Simulation summary

Task: estimate the mBJ result for ZnGa3AsTe4 (space group P1, triclinic).
Answer: hole mass (harmonic mean over directions) 0.321 m_e

Q: What does r2SCAN meta-GGA give for La2PdCuO6 (space group R-3, rhombohedral) (+3% biaxial strain in the (0001) plane, other dimensions held)?
A: The density of states within about 0.2 eV of the Fermi level is 0.476 states/eV per atom, the energy relative to the unstrained cell is 25.31 meV/atom and the mean in-plane stress, positive in tension is 10.68 GPa.

Task: estimate the BLYP result for Hf2AuNiCu2In2 (space group P-4m2, tetragonal) (remark: doubtful: it includes the strain energy of another functional's geometry).
Answer: formation energy -0.2 eV per atom

Q: What does MS2 give for Ag2Al (space group Pmmn, orthorhombic) (-1% biaxial strain in the (001) plane)?
A: The density of states within about 0.2 eV of the Fermi level is 0.310 states/eV per atom.

Task: estimate the MGGAC result for ScAl6BAs8 (space group P3m1).
Answer: electron effective mass 0.16 electron masses

Q: What does DFT (PBEsol) give for L21 TiNi2Ga?
A: The volume is 12 Å³ per atom.
Experimentally, it has a volume of 12.71 Å³/atom (diffraction).

Q: What does r2SCAN meta-GGA give for BaLa2Mn2O7 (space group Cmcm, orthorhombic)?
A: The largest spin moment on one atom is 3.810 μB.

Q: What does HSE06+D3 give for C6H14N4O4S2 (space group P-1) (at 2 GPa)?
A: The volume is 9 Å³ per atom.
Measurements on C6H14N4O4S2 (P-1) at ambient pressure find a volume of 10.37 Å³/atom (100 K, diffraction).